Calculated properties

Within PBE0, Ga₂SrSe₂Te₂ [Cccm, orthorhombic] (at the lattice parameters of BaGa₂Se₂Te₂) is found to have a theoretical energy gap of 2.65 eV.
Within HISS, TlSbF₄ [C2, monoclinic] is found to have a volume per atom of 21.2 Å3/atom. When TlSbF4 (P21/c) is measured, the volume is 18.04 Å³/atom (diffraction).
ordered In₀.₅Al₀.₅BN₂ [Pm, monoclinic] (at the lattice parameters of GaAlB₂N₄) was studied in evGW@r²SCAN, where its theoretical E_g (direct) equals 4.542 eV.
InNi₂Sc [Fm3̄m, cubic] was studied in TPSS, where its theoretical energy gap equals 0.00 eV.
Within GGA-PBEsol, ordered Cs₂PtSTe₀.₅Se₀.₅ [Cm, monoclinic] (pressurized to 2 GPa) is found to have a volume per atom of 29.2 Å3/atom.
GaRh₇ [Fm3̄m, cubic] (uniaxially strained by +2.4% along [001]) was studied in AM05, where its volume per atom equals 13.5 Å3/atom.
3R-TaS₂ [R3m, rhombohedral] (under biaxial strain of -1% in the (0001) plane) was studied in HSE06+D3(BJ), where its volume per atom equals 17.9 Å3/atom. Experimentally, unstrained TaS2 (Fmm2) has a volume of 35.06 Å³/atom (diffraction).
ordered In₀.₃₇₅Ga₀.₆₂₅P₀.₂₅As₀.₇₅ [R3m, rhombohedral] (under biaxial strain of +0.8% in the (0001) plane) was studied in r²SCAN, where its volume per atom equals 24.5 Å3/atom.
Within r²SCAN, Cd₃PBrI₂ [Pm, monoclinic] (uniaxially strained by +0.75% along [010]) is found to have a softest optical mode frequency at q = 0 (negative if unstable) of 23.62 cm⁻¹, an average high-frequency dielectric constant of 4.834 and a static refractive index n(0) averaged over directions of 2.199.
ordered Rb₂NaP₀.₅As₀.₅ [P6̄m2, hexagonal] was studied in r²SCAN, where its volume per atom equals 34.9 Å3/atom.
W₂TaS₂Se₄ [P3m1, trigonal] was studied in HSE, where its theoretical energy gap equals 0.00 eV.
Within SOGGA, MgCdO2 [R3m] (at 8 GPa) is found to have a theoretical energy gap of 0.69 eV.
Within PET-OMAD-S (machine-learned potential), MgGePN [I2₁2₁2₁, orthorhombic] is found to have a G_VRH of 38.69 GPa, an E_Hill of 101.4 GPa, a max. Γ phonon freq. (computed cell) of 590.0 cm⁻¹, a mixing energy relative to MgGeP₂ and MgGeN₂ in the I4̄2d structure of 180.0 meV atom⁻¹, a VRH Poisson's ratio of 0.311 and a longitudinal acoustic velocity (polycrystalline average) of 6.200 km/s.
ordered LiHgP₀.₅Sb₀.₅ [R3m, rhombohedral] was studied in GGA-PBEsol, where its DOS near E_F (about ±0.2 eV) equals 0.096 states/eV per atom, its G_VRH equals 22.93 GPa, its E_Hill equals 59.58 GPa, its elastic stiffness constant C11 equals 79.09 GPa, its elastic stiffness constant C12 equals 36.51 GPa and its elastic stiffness constant C13 equals 30.67 GPa.
Y3PTe2 [P-3m1] was studied in PET-OMat-S (machine-learned potential), where its volume per atom equals 27.0 Å3/atom.
Within GGA-PBEsol, ordered Cd₀.₅Mg₀.₅S₀.₅Te₀.₅ [Pmm2, orthorhombic] (under biaxial strain of -1.5% in the (100) plane) (remark: doubtful) is found to have an average high-frequency dielectric constant of 6.268 and a static refractive index n(0) averaged over directions of 2.503.
Within GGA-PBEsol, beta-cristobalite SiO₂ [I4̄2d, tetragonal] (under biaxial strain of +3% in the (110) plane) is found to have an elastic strain energy of 6.878 meV atom⁻¹ and an average in-plane normal stress (+ tensile, − compressive) of 2.355 GPa.
AlSe [R3̄m, rhombohedral] was studied in LDA (remark: without LO-TO splitting), where its maximum zone-center phonon frequency (no LO-TO splitting) equals 463 cm⁻¹.
ordered Sn₀.₅Ge₀.₁₂₅Si₀.₃₇₅ [Cm, monoclinic] was studied in GFN1-xTB (tight binding), where its incompressibility equals 65 GPa.
Within vdW-DF-cx, Ru2GaAl [P4/mmm] is found to have a DOS near E_F (about ±0.2 eV) of 0.825 states/eV per atom and an average band velocity magnitude at E_F of 4.490 10⁵ m/s.
SnGe4S2Te3 [Cm] was studied in r²SCAN, where its softest optical mode frequency at q = 0 (negative if unstable) equals 33.71 cm⁻¹.
Within r²SCAN+rVV10, NiCo₃Rh₂Ti₂ [Fmmm, orthorhombic] is found to have a heat of formation of -0.34 eV/atom.
Within HSEsol, In₂Ir₂Sr [I4/mmm, tetragonal] (remark: without LO-TO splitting) is found to have a maximum zone-center phonon frequency (no LO-TO splitting) of 218 cm⁻¹.
Within HSE, Y₂C electride [R3̄m, rhombohedral] (under biaxial strain of +0.8% in the (0001) plane) is found to have a softest optical mode frequency at q = 0 (negative if unstable) of 125.9 cm⁻¹.
Al₂Ir₃Sc [P4/mmm, tetragonal] was studied in PET-MAD-S 1.6 (machine-learned potential) (remark: without LO-TO splitting), where its maximum zone-center phonon frequency (no LO-TO splitting) equals 409 cm⁻¹.
Within PET-OMAD-S (machine-learned potential), Cu₅W [P6̄2m, hexagonal] is found to have a softest optical mode frequency at q = 0 (negative if unstable) of 104.3 cm⁻¹.
two-layer pseudowollastonite (CaSiO₃) [C2/c, monoclinic] (uniaxially strained by +2.4% along [001], zero transverse strain) was studied in M06-SX, where its theoretical E_g (direct) equals 6.731 eV.
zinc-blende Sn₀.₅Ge₀.₅ (pressurized to 0.5 GPa) was studied in GGA-PBEsol, where its DOS near E_F (about ±0.2 eV) equals 0.043 states/eV per atom.
Within PET-OMAD-S (machine-learned potential), OsRu3Se8 [R-3] is found to have a heat of formation of -0.43 eV/atom.
Within r²SCAN+D3(BJ), ZnSe [P6₃/mmc, hexagonal] is found to have a volume per atom of 18.6 Å3/atom. Measurements on ZnSe (F-43m) find a volume of 22.55 Å³/atom (diffraction).
ZnCaP [C2/m, monoclinic] (uniaxially strained by +3% along [010]) was studied in HSE, where its volume per atom equals 21.7 Å3/atom.
Within r²SCAN+D3(BJ)-ATM, BaSrLa4Ca2O10 [I422] is found to have a volume per atom of 16.3 Å3/atom.